Computed values

beta-hafnium nitride iodide, nanosheet, layer number N = 1 | DFT (LDA) | cleavage energy 0.2 J/m2
rutile SnO2 [P42/mnm], (100) surface, 4.8 Å film | DFT-PBEsol | ionization potential 8.1 eV [expt.: SnO2 (rutile, P42/mnm): ionisation energy = 8.5 eV]
WMo2S3Se3 [No. 8] | GFN1-xTB (tight binding) (remark: doubtful: it relaxed to a cell whose proportions differ from the given one's by over 8%) | calculated widest gap near the Fermi level 1.279 eV | calculated gap between filled and empty levels 1.279 eV
Ba2BiTaO6 [C2/m], (010) surface, 9.1 Å film | DFT (r2SCAN) | calculated band gap 1.1 eV [expt.: Ba2BiTaO6 (R-3): band gap = 3.2 eV (film, 40 nm, optical absorption)]
Hf2ZrS6 [No. 162], nanosheet, 4-layer | PBE+D3(BJ) | mean distance to the nearest neighbour 2.539 Å | height between the outermost atoms 20.16 Å | mean spacing of the layers 5.748 Å
HfSSe [P3m1], sheet, 3 layers | PBE+D3(BJ) | cleavage energy 0.4 J/m2
La3Ag2Au2Sn4 [No. 44] | DFT-PBEsol | volume 24 Å³/atom
TaWS3Te [No. 156], chlorine incorporated on the sulfur sublattice (Cl(S)) (site 3 of 3), dopant: Cl, 8.33% | rev-vdW-DF2 | density of states within about 0.4 eV of the Fermi level 0.311 states/eV per atom
Cd4Te3Se [No. 215] | DFT-PBEsol | volume 33 Å³/atom
Hf5Sb4 [No. 193], tantalum incorporated on the hafnium sublattice (Ta(Hf)) (14-fold site), 1 of 20 replaced | PET-OMAD-S (machine-learned potential) | substitution energy 1.1 eV
4H-silicon carbide [No. 186], neutral carbon vacancy defect (v(C)) (site 1 of 2), in the carbon-rich limit, using a cell of 32 atoms | DFT-PBE | formation energy 4.2 eV
Mg2CdZnO4 [Cm], neutral Cd-on-Zn antisite (site 2 of 2), 32-atom cell, from the pure elements | DFT-PBE | formation energy 0.8 eV
Ta2NbC3 [C2/m], (100) surface, 13.3 Å film | DFT-PBEsol | work function 3.7 eV
SnSi7C8 [No. 8] | DFT-PBEsol | calculated widest gap near the Fermi level 1.503 eV | calculated gap between filled and empty levels 1.503 eV
CoPtSi4 (11-20) [No. 166], film thickness 5.8 Å | DFT-PBE | work function 4.9 eV
HfZrTi2O8 [No. 82], neutral oxygen vacancy defect (v(O)) (site 2 of 2), relative to the pure elements, supercell of 24 atoms | DFT-PBEsol (remark: doubtful: it includes the strain energy of another functional's geometry) | formation energy 6.0 eV